Computed values

With GFN1-xTB (tight binding), we obtain for GeSi9 (Cm) (at 6 GPa) a calculated E_g^dir of 0.716 eV.
Calculations on ordered Ge0.4Si0.6 (R-3m, no. 166) (+4.5% (11-20) biaxial strain) with LAK yield a calculated E_g^dir of 0.585 eV.
With DFT (PBEsol), we obtain for ordered Hf0.25Zr0.75O2 (R-3m, no. 166) a calculated E_g^dir of 3.696 eV.
Calculations on cubic PbCsBr3 (Pm-3m, no. 221) ((001)-plane biaxial strain: +1.5%, cell clamped out of plane) with HSE06@PBE yield a calculated E_g^dir of 1.993 eV.
In experiments on unstrained SiC (cubic, F-43m), the smallest direct gap is 6.0 eV (300 K). Calculations on wurtzite SiC (-0.75% (0001) biaxial strain) with GW (G0W0@PBE) yield a calculated E_g^dir of 5.067 eV.
With DFT (PBE), we obtain for CdSnSe2 (P3m1, no. 156) a calculated E_g^dir of 1.374 eV.
With PBE+D3(BJ), we obtain for GaBiO4 (P3121) a calculated E_g^dir of 0.845 eV.
With HSE03, we obtain for TaNbO5 (P21/m) a calculated E_g^dir of 3.909 eV.
With revPBE, we obtain for AlGa5PAs5 (P3m1, no. 156) (uniaxial [1-100] strain of +1%) a calculated E_g^dir of 0.490 eV.
With PBE0@PBE, we obtain for ZnInAlO4 (Imma) a calculated E_g^dir of 4.506 eV.
Calculations on ordered SrHf0.5Zr0.5O3 (I4/m, no. 87) (with the lattice vectors of Sr2HfTiO6) with DFT (PBEsol) yield a calculated E_g^dir of 4.147 eV.
With HSE06@PBE, we obtain for ZnPbS2 (P3m1, no. 156) (with the lattice vectors of PbZnSe2) a calculated E_g^dir of 1.605 eV.
Calculations on ordered Sc0.25Al0.75N (P3m1, no. 156) with DFT-LDA yield a calculated E_g^dir of 2.918 eV.
Calculations on a 2D sheet of Sn2HfS4Se2 (biaxially strained in plane by -1.2%) with DFT (PBEsol) yield a calculated E_g^dir of 1.179 eV.
Calculations on ordered MgS0.25Se0.5Te0.25 (Pm, no. 6) with HSEsol yield a calculated E_g^dir of 2.812 eV.
Measurements on MgSiO3 (enstatite, Pbca) find a band gap of 8.8 eV (300 K, normal-incidence specular reflectance). Calculations on LiNbO3-type MgSiO3 with HSE06@PBE yield a calculated E_g^dir of 7.624 eV.
Calculations on Ag2BaSe2 (I4/mmm, no. 139) (-2% (001) biaxial strain) with HSE06@PBE yield a calculated E_g^dir of 1.698 eV.
Experiment gives MgSiAs2 (I-42d) a band gap of 1.83 eV. Calculations on chalcopyrite MgSiAs2 with HSE06@PBE yield a calculated E_g^dir of 1.802 eV.
With DFT (PBE), we obtain for Nb2ScLaO8 (C2, no. 5) (with the lattice vectors of LaYNb2O8) a calculated E_g^dir of 3.372 eV.
Calculations on Pb3STe2 (I4/mmm, no. 139) with PBE0 yield a calculated E_g^dir of 1.365 eV.
Calculations on BiVSe4 (P21/m) (started as P21) with HSEsol yield a calculated E_g^dir of 1.512 eV.
Measurements on Bi2S1.5Te1.5 (alloy, R-3m) find a band gap of 0.2 eV (ARPES at 10-80 K). Calculations on ordered Bi2S1.5Te1.5 (R3m, no. 160) with HSE06 hybrid DFT yield a calculated E_g^dir of 0.544 eV.
Calculations on SnSSe (P3m1, no. 156) ((0001)-plane biaxial strain: +2.4%, cell clamped out of plane) with rev-vdW-DF2 yield a calculated E_g^dir of 0.479 eV.
With r2SCAN meta-GGA, we obtain for In2BAlN4 (I-4) a calculated E_g^dir of 1.873 eV.
With mBJ, we obtain for Cd5S4Se (R3m) a calculated E_g^dir of 2.065 eV.
With DFT (PBE), we obtain for ordered Na0.8Li0.2Br (I4/mmm, no. 139) a calculated E_g^dir of 4.065 eV.
With HSE03, we obtain for Si3As4 (P31c, no. 159) (-3.6% (0001) biaxial strain) (remark: doubtful: the step to a band edge, which was taken from another method's bands, may not hold here) a calculated E_g^dir of 0.610 eV.
Calculations on ordered CdS0.5Se0.5 (Cm, no. 8) with HSE06@PBE yield a calculated E_g^dir of 1.617 eV.
Calculations on ordered Cd0.5Hg0.5S (P3m1, no. 156) (uniaxial [0001] strain of -1%) with DFT-LDA (remark: doubtful: the gap is so narrow that the bands may be crossed or inverted) yield a calculated E_g^dir of 0.057 eV.
With PBE0, we obtain for Ga2NP (Cm, no. 8) (uniaxial [001] strain of +1%) a calculated E_g^dir of 1.250 eV.
Experiment gives unstrained SiO2 (P42/mnm) an optical gap of 8.75 eV (single crystal, 290 K, optical absorption threshold). With r2SCAN+D3(BJ), we obtain for SiO2 (C2/c, no. 15) (-0.75% (001) biaxial strain) a calculated E_g^dir of 6.197 eV.
With DFT (PBEsol), we obtain for ordered Zn1.5Mg1.5N2 (P2/m, no. 10) a calculated E_g^dir of 0.912 eV.